Calculated properties

| Formula | Space group | Case | Functional | Result | lab value |
|---|---|---|---|---|---|
| CsTaSe5 | C2 | - | HSE06 | calculated minimum vertical gap between the valence and conduction bands 0.89 eV | - |
| Ta2KCsO6 | C2/m | - | HSE06 | calculated minimum vertical gap between the valence and conduction bands 5.23 eV | - |
| GaKSe2 | I-42d | - | PBE | E_f -0.9 eV atom⁻¹ | - |
| RhFeCrGe | I-4m2 | - | r2SCAN | magnetic moment 0.0 μ_B/atom | RhFeCrGe (alloy, Fm-3m): saturation moment per atom = 0.725 μB (3 K, saturation magnetisation from M-H curve) |
| Cs2Ag2ZrS4 | C222 | - | HSEsol | calculated minimum vertical gap between the valence and conduction bands 3.56 eV; mass density 4.55 g/cc; formation energy with respect to competing phases -7 meV atom⁻¹ | - |
| Fe2ThGe2 | I4/mmm | double counting: fixed, kelvin: 600 | PBEsol+DMFT at 600 K with a fixed double counting, paramagnetic | DMFT spectral gap in the paramagnetic state 0.0 eV; m*/m_DFT from DMFT 1.9; DMFT Sommerfeld coefficient per mole of formula units 28.5 mJ/(mol K²); largest persistent on-site moment along one axis in the paramagnetic DMFT solution 0.9 μB; largest equal-time local moment along one axis in DMFT 2.00 μB | - |
| RuKS2 | C2/c | - | r2SCAN+rVV10 | mass density 3.65 g/cc; formation energy with respect to competing phases 126 meV atom⁻¹; cohesive energy 4.21 eV atom⁻¹; density of states at the Fermi level 0.47 per eV per atom | - |
| arsenic trioxide | Fdd2 | - | HSE06 | calculated electronic band gap 4.7 eV | As2O3 (monoclinic, P21/c): band gap = 4.0 eV |
| SnPt5Th | R-3 | - | PBEsol | E_f -0.8 eV atom⁻¹ | - |
| AgTl2SbSe4 | R3m | - | r2SCAN | E_f -0.3 eV atom⁻¹ | - |
| FeAgRb2Cl6 | I4/m | - | r2SCAN+rVV10 | maximum local moment m_max 3.92 μB; magnetisation μ_0M 0.00 T; energy by which FM order is favored over the best competing order -55 meV per magnetic atom | - |
| KFeTi2O6 | Immm | - | r2SCAN | mass density 3.54 g/cc; formation energy with respect to competing phases 20 meV atom⁻¹; cohesive energy 5.93 eV atom⁻¹ | - |